First-principles data

monoclinic WMoO4 in Cm by PBE+D3(BJ) -> a 10.09 Å, b-axis length 2.824 Å, lattice parameter c 4.892 Å, ρ_calc 8.296 g/cm^3, average nearest-neighbor distance 2.035 Å, lattice parameter β (conventional cell) 99.31 deg
monoclinic CoPt2NiSi4 in Pm by PET-OMat-S (machine-learned potential) (remark: without LO-TO splitting) -> highest phonon wavenumber at q = 0 (without LO–TO splitting) 404 cm-1
hexagonal CoIn3 in P63/mmc by SevenNet-0 (machine-learned potential) -> average volume per atom 24.2 Å³ per atom; vs observed: CoIn3 (P42/mnm): volume 20.70 Å³/atom (diffraction)
SnSi3Ge4 in P-43m, +2% biaxial strain in the (001) plane by LDA -> ΔE vs. the undeformed cell 7.066 meV atom⁻¹, mean in-plane normal stress in the tension-positive convention 2.488 GPa